Computed values

According to HSE06, Rb<sub>5</sub>SbO<sub>4</sub>F<sub>2</sub> [Amm2] has a calculated E<sub>g</sub> of 4.70 eV. According to r²SCAN, Li<sub>3</sub>Mo<sub>2</sub>N<sub>4</sub> [R-3m] has a mean atomic volume of 9.1 A^3/atom. At the r²SCAN level, Ba<sub>7</sub>Ru<sub>4</sub>O<sub>15</sub>Br<sub>2</sub> [R-3m] shows a calculated E<sub>g</sub> of 0.00 eV. At the r²SCAN+U+rVV10 level, Na<sub>3</sub>VO<sub>4</sub>·3H<sub>2</sub>O [R3] shows a crystal density of 2.54 g/cc and a ΔE vs. competing phases of -31 meV/atom. According to r²SCAN, BaSb<sub>2</sub>O<sub>6</sub> [P6<sub>3</sub>/mcm] has an E<sub>form</sub> of -2.07 eV/atom. As measured, KSCN (Pbcm) has a formation enthalpy of -200.2 kJ/mol (298 K). According to r²SCAN, KSCN [Cm] has an E<sub>form</sub> of -0.49 eV/atom. At the r²SCAN+U level, CoFeGaO<sub>4</sub> [Imma] shows a crystal density of 5.63 g/cc and a ΔE vs. competing phases of 25 meV/atom. At the r²SCAN level, Ba<sub>3</sub>Ir<sub>4</sub>Sn<sub>4</sub> [I-43m] shows a mean atomic volume of 25.5 A^3/atom. According to PBE, Li<sub>8</sub>Cu<sub>3</sub>Sb<sub>4</sub> [P-43m] has a mean atomic volume of 16.8 A^3/atom. At the r²SCAN level, Na<sub>5</sub>Zr<sub>2</sub>F<sub>13</sub> [C2/m] shows a modulus of elasticity in shear of 23.5 GPa and a Young's modulus E of 61 GPa. At the PBE level, Os4Pt5Pb [Cmmm] shows a modulus of elasticity in shear of 74 GPa and a Young's modulus E of 200 GPa. According to HSE06+D3, Os2OCl8 [P-1] has a calculated lowest direct bandgap of 1.80 eV and a crystal density of 4.39 g/cc. According to r²SCAN+rVV10, SnO(OH)<sub>2</sub> [Cm] has a mean atomic volume of 10.5 A^3/atom. At the r²SCAN level, KNi<sub>2</sub>P<sub>2</sub> [Cmcm] shows a crystal density of 3.84 g/cc, a ΔE vs. competing phases of -59 meV/atom, a cohesive energy per atom of 3.99 eV/atom and a density of states at the Fermi energy of 0.271 per eV per atom. According to r²SCAN, AuGaCl<sub>4</sub> [P-42c] has a mean atomic volume of 28.9 A^3/atom. At the r²SCAN level, Sc<sub>3</sub>Cu<sub>4</sub>Ge<sub>4</sub> [Immm] shows a net magnetic moment μ of 0.00 μB per atom. At the HSEsol level, K<sub>3</sub>GaAs<sub>2</sub> [Ibam] shows an E<sub>form</sub> of -0.53 eV/atom. At the r²SCAN level, TiNb<sub>3</sub>S<sub>6</sub> [P6<sub>3</sub>22] shows a crystal density of 4.73 g/cc, a cohesive energy per atom of 5.64 eV/atom and a density of states at the Fermi energy of 0.033 per eV per atom. According to r²SCAN, Sr<sub>11</sub>Bi<sub>3</sub>N<sub>3</sub>Te<sub>2</sub> [P4mm] has a net magnetic moment μ of 0.00 μB per atom. According to r²SCAN+rVV10, BiCo3O6 [Cmcm] (no spin) has a mean atomic volume of 11.2 A^3/atom. At the r²SCAN+U level, Sn2SiO4 [C2/c] shows a crystal density of 4.42 g/cc and a ΔE vs. competing phases of 72 meV/atom. Experiment gives SnCl2 (Pnma) a formation enthalpy of -325.1 kJ/mol (298 K). At the r²SCAN level, SnCl<sub>2</sub> [P2<sub>1</sub>/c] shows an E<sub>form</sub> of -1.14 eV/atom. According to PBE0, KCO<sub>2</sub>F [P2<sub>1</sub>/m] has a net magnetic moment μ of 0.00 μB per atom. At the PBE level, Fe<sub>6</sub>GaSn [Fm-3m] shows a net magnetic moment μ of 1.70 μB per atom. At the r²SCAN level, LiLaIrO5 [P-1] shows a largest atom-resolved magnetic moment of 0.96 μ_B, a saturation magnetization of 0.00 T and an energy of the lowest non-ferromagnetic order relative to the ferromagnetic state of -94 meV per magnetic atom. At the r²SCAN+rVV10 level, MgTlBi [Pnma] shows an E<sub>form</sub> of -0.20 eV/atom. According to r²SCAN, La<sub>2</sub>LuIr [Pnma] (non-spin-polarized) has a calculated E<sub>g</sub> of 0.00 eV. At the a learned potential, which relaxed it where DFT didn't level, Lu<sub>5</sub>Mg<sub>2</sub>Ir [I4/mcm] shows a relaxed volume (MLIP only) of 25.68 A^3/atom, a MLFF formation energy at the MLFF-optimized geometry of -0.230 eV/atom and an energy above hull after MLIP-only relaxation of 109 meV/atom. Experimentally, CaAlF5 (C2/c) has a volume of 13.09 Å³/atom (diffraction). According to r²SCAN, α-CaAlF5 [C2/c] has a mean atomic volume of 13.1 A^3/atom. According to r²SCAN+rVV10, Hg<sub>3</sub>MnTe<sub>2</sub>Cl<sub>4</sub> [C2/m] has a mean atomic volume of 27.9 A^3/atom. At the r²SCAN+D4 level, Hg<sub>2</sub>AuS<sub>2</sub>F [P2<sub>1</sub>] shows a crystal density of 8.71 g/cc and a ΔE vs. competing phases of 16 meV/atom. According to r²SCAN, Pd3AuS4 [P42/m] has a modulus of elasticity in shear of 28 GPa and a Young's modulus E of 79 GPa.